DFT results

Formula  Space group  Case  Theory  Remark  Result  lab value
rhombohedral Mn2FeTaO6  R3  -  r2SCAN  -  computed direct band gap 1.06 eV  -
trigonal KPbVO4  P-3m1  -  r2SCAN  -  net spin moment 0.00 μ_B/atom  -
GdIr6B3  P-6  -  r2SCAN  -  largest atomic magnetic moment 7.06 Bohr magnetons; spontaneous magnetization 0.61 T; abs((N_↑ − N_↓)/(N_↑ + N_↓)) at EF 10 %; energy of the lowest non-ferromagnetic order relative to the ferromagnetic state 2 meV per magnetic atom  -
CsTaCl6  R-3  -  rev-vdW-DF2  the crystal is unstable  energy change on hydrolysis to give HCl -0.26 eV per H₂O  -
BaCrSe2  P4/nmm  -  PBE  -  volume per atom 27.6 Å³ per atom  -
rhombohedral NaMoO2  R-3m  -  r2SCAN  -  largest atomic magnetic moment 0.75 Bohr magnetons; spontaneous magnetization 0.00 T; abs((N_↑ − N_↓)/(N_↑ + N_↓)) at EF 0.0 %; energy of the lowest non-ferromagnetic order relative to the ferromagnetic state -30 meV per magnetic atom  -
hexagonal BaAgP  P63/mmc  -  PBEsol  -  net spin moment 0.00 μ_B/atom  -
rhombohedral ScSbTe3  R3m  -  HSE06  -  computed direct band gap 1.05 eV  -
trigonal Na2TeBr6  P-31m  -  HSE06  -  computed direct band gap 3.01 eV  -
trigonal LiGaH4  P3121  -  r2SCAN  -  formation enthalpy -0.14 eV/atom  -
Zr3Cd  P63/mmc  -  r2SCAN  -  volume per atom 22.3 Å³ per atom  -
rhombohedral GdBrF  R3m  -  r²SCAN+rVV10  -  ρ 6.57 g/cm3; energy relative to competing phases 210 meV per atom; cohesive energy Ec 4.98 eV/atom  -
tetragonal Mn2SnS4  I-42m  -  a study of an altermagnet's splitting in HSE06 (with PBEsol's k-mesh correction)  -  HSE06-calculated average altermagnetic (AM) splitting of opposite-spin bands 0.042 eV  -
KCuSn3  I4mm  -  PBE  -  net spin moment 0.00 μ_B/atom  -
orthorhombic KP5  Imm2  -  HSE06  -  computed direct band gap 2.15 eV  -
tetragonal Fe4BeP  I422  -  PBE  -  formation enthalpy -0.31 eV/atom  -
orthorhombic NaCa4(BO3)3  Ama2  -  r2SCAN  -  volume per atom 11.4 Å³ per atom  volume 11.50 Å³/atom (295 K, diffraction)
2H-YCuO2  P63/mmc  -  DD-r²SCANH with spin-orbit coupling  -  computed VBM–CBM gap 4.56 eV  YCuO2 (phase not stated): optical gap 3.5 eV
tetragonal Na2CuSiO4  P42/m  -  r2SCAN  -  current spin polarization along the optimal direction 0.0 %; largest altermagnetic band splitting 0.00 eV; average altermagnetic spin splitting 0.000 eV; altermagnetic (AM) stabilisation energy ΔE = min(E_non-AM) − min(EAM) -4.8 meV per magnetic atom  -
monoclinic B2O3  C2  -  PBE  -  net spin moment 0.00 μ_B/atom  -
Fe2Co4AlAs  P4/mmm  -  r2SCAN  -  ρ 8.02 g/cm3; energy relative to competing phases 40 meV per atom; cohesive energy Ec 4.60 eV/atom; density of states at the Fermi level 0.14 per eV per atom  -
triclinic GeH3AsO6  P1  -  r²SCAN+rVV10  -  ρ 4.24 g/cm3; energy relative to competing phases 24 meV per atom  -
tetragonal CdSO4  I41/amd  -  HSE06  -  computed direct band gap 5.44 eV  -
rhombohedral V2CN  R-3m  non-spin-polarized  r2SCAN  -  elastic shear modulus 194 GPa; Young's modulus E 484 GPa  -
orthorhombic AgBiPd2O6  Cmmm  -  r²SCAN+rVV10  -  formation enthalpy -0.64 eV/atom  -
BAsO3  R3  -  r2SCAN  -  ρ 1.40 g/cm3; energy relative to competing phases 43 meV per atom; cohesive energy Ec 5.38 eV/atom  -
hexagonal Gd2Os3Ir6B6  P6/mmm  -  r2SCAN  -  formation enthalpy -0.49 eV/atom  -
triclinic CsHg  P-1  -  PBE  -  formation enthalpy -0.25 eV/atom  -
triclinic Mn2OF5  P1  -  r²SCAN+U  -  formation enthalpy -2.47 eV/atom  -
RbNa2HoBr6  C2  -  r²SCAN+rVV10  -  formation enthalpy -1.98 eV/atom  -
tetragonal Li2EuGeS4  I-42m  -  r2SCAN  -  formation enthalpy -1.42 eV/atom  -
trigonal WN2  P-3m1  -  PBE  -  net spin moment 0.00 μ_B/atom  -